| compound | symmetry | system | method | remark | result | experiment |
|---|---|---|---|---|---|---|
| ordered Al₀.₈Ga₀.₂P₀.₆As₀.₄ | Cm, no. 8 | neutral gallium-on-phosphorus antisite defect (site 3 of 3), 30 atoms per supercell | HSE06 | - | calculated widest gap near the Fermi level 0.983 eV; calculated gap between filled and empty levels 0.000 eV | - |
| YHfN₂ (112̄0) surface | R3̄m, no. 166 | d_slab = 8.2 Å | HSE06 | - | work function 2.77 eV | - |
| V₂WFe | Fm3̄m, no. 225 | - | PBEsol+DMFT | - | largest lasting moment of a d shell in the paramagnet 0.266 μB; largest instantaneous moment of a d shell 1.827 μB; mass enhancement of the quasiparticles 1.301 | - |
| TiMoMn4 | F-43m | Fe substituting for Mn, 1 in 16 | r2SCAN+rVV10 | - | substitution energy 0.24 eV | - |
| RhPCl₂ | P3m1, no. 156 | two-dimensional structure, thickness of 3 layers | optB86b-vdW | doubtful | electron affinity 6.56 eV | - |
| Hf3ZrIr2Ga6 | R3m | - | PBEsol | - | volume 16.2 Å³ per atom | - |
| zinc carbodiimide (ZnCN₂) | C2, no. 5 | selenium dopant on a nitrogen site, 1 out of 16 | HSE06 | - | calculated widest gap near the Fermi level 2.103 eV; calculated gap between filled and empty levels 2.103 eV; net spin moment of the cell 1 μB; largest spin moment on one atom 0.160 μB | undoped ZnCN2 (I-42d): band gap = 4.32 eV (indirect gap) |
| ordered AgSn₁.₅Ge₀.₅Te₃ | P1̄, no. 2 | - | r2SCAN | - | lattice constant a 4.303 Å; lattice constant b 8.606 Å; lattice constant c 9.628 Å | - |
| BaMg₂AuAg | I4mm, no. 107 | - | r2SCAN | - | density of states within about 0.2 eV of the Fermi level 0.478 states/eV per atom | - |
| CsTlCu2Cl4 | I222 | (010) surface, 11.9 Å film | HISS | - | calculated smallest direct gap 5.111 eV | - |
| Y₂PTe (112̄0) surface | R3̄m, no. 166 | d_slab = 8.1 Å | PBEsol | - | work function 3.39 eV | - |
| Pt5AgSi | P4/mmm | neutral H interstitial, 28-atom cell | LDA | - | density of states within about 0.4 eV of the Fermi level 0.690 states/eV per atom | - |